Computed values

crystal, space group, experiment, method, cell length a [Å], c [Å]
tetragonal Tl2TeBr6, "P4/mnc, no. 128", "a = 7.468, c = 10.682 Å (diffraction)", r2SCAN+rVV10, 7.280, 10.987